Calculated properties

* Zn2Ag2La in I4/mmm: DFT (LDA) (remark: doubtful: it includes the strain energy of another functional's geometry) E_form -0.2 eV/atom
* MgAl2O4 in R3m: DFT-PBEsol E_form -3.0 eV/atom; vs measured: MgAl2O4 (Fd-3m): formation enthalpy -2299.1 kJ/mol (298.15 K, oxide melt solution calorimetry)
* Ga3AlS6 in Cm: DFT-PBEsol E_form -0.8 eV/atom
* ScLa3Mg4 in P4/mmm: hybrid DFT (HSE06) E_form -0.1 eV/atom
* Al4GaIn5P6Sb4 in Cm: SG4 E_form -0.1 eV/atom
* SnMgP in P4/nmm: DFT-PBEsol E_form -0.3 eV/atom
* Zr4Mg5 in I4/mmm: hybrid DFT (HSE06) E_form 0.0 eV/atom
* In8As3Sb5 in P-1: PET-OMAD-S (machine-learned potential) E_form 0.0 eV/atom
* VTiO4 in I41md: DFT-PBEsol E_form -2.8 eV/atom
* ZrCuP2 in P4/nmm: DFT (LDA) (remark: doubtful: it includes the strain energy of another functional's geometry) E_form -0.9 eV/atom
* Zn8N4H3F in C222: MS1 E_form 0.0 eV/atom
* Ni7Co2Fe3 in C2: DFT (r2SCAN) (remark: doubtful: it includes the strain energy of another functional's geometry) E_form -0.1 eV/atom
* ZnIrMg in I4mm: DFT-PBEsol E_form -0.2 eV/atom
* PtY5Se4 in I4/mmm: r2SCAN+D3(BJ) (remark: doubtful: it includes the strain energy of another functional's geometry) E_form -1.9 eV/atom
* InAlIr2O8 in P-1: DFT (LDA) (remark: doubtful: it includes the strain energy of another functional's geometry) E_form -1.7 eV/atom
* Au5Hf3 in P4/mmm: MACE-MPA-0 (machine-learned potential) E_form -0.5 eV/atom
* Ga2BiSbO8 in Cmmm: SevenNet-0 (machine-learned potential) E_form -1.4 eV/atom
* Y2SSe2 in Immm: DFT-PBEsol E_form -2.0 eV/atom
* AgYSr2Se4 in P2/m: DFT-PBEsol E_form -1.6 eV/atom
* Ga8SeS7 in Cm: PET-MAD-S 1.6+D3(BJ) (machine-learned potential) E_form -0.8 eV/atom
* Ti2Cs2TeSe3 in P1: SevenNet-0 (machine-learned potential) E_form -1.2 eV/atom
* BaLiP in P63/mmc: DFT-PBEsol E_form -0.9 eV/atom
* Zn2AuMg in I4/mmm: DFT (r2SCAN) E_form -0.3 eV/atom
* Ga3Rh in P42/mnm: hybrid DFT (HSE06) (remark: doubtful: it includes the strain energy of another functional's geometry) E_form -0.6 eV/atom; vs measured: formation enthalpy -179 kJ/mol, or -0.465 eV per atom (by direct synthesis calorimetry)
* SnGa2I6 in R3, nanosheet, 1 layer: DFT (LDA) (remark: doubtful: it includes the strain energy of another functional's geometry) E_form -0.7 eV/atom
* chalcopyrite AgAlSe2 in I-42d: DFT-PBEsol E_form -0.6 eV/atom
* Ag3AuSe2 in I4132: LAK (remark: doubtful: it includes the strain energy of another functional's geometry) E_form -0.2 eV/atom; vs measured: formation enthalpy -77.17 kJ/mol (powder, 298.15 K, EMF of solid-state galvanic cells)
* MgYRh in P-62m: DFT (r2SCAN) E_form -0.7 eV/atom
* GaAl3As2PBi in Cm: DFT (r2SCAN) E_form -0.4 eV/atom
* CSn2Pb in Pmn21: PET-OMat-S (machine-learned potential) E_form 0.6 eV/atom
* Ti3Ir2RhIn3 in P-62m: rMS-RPBEl (remark: doubtful: it includes the strain energy of another functional's geometry) E_form -0.5 eV/atom
* Al4PtNiIr4Mn2Hf4 in I-42m: SevenNet-0 (machine-learned potential) E_form -0.8 eV/atom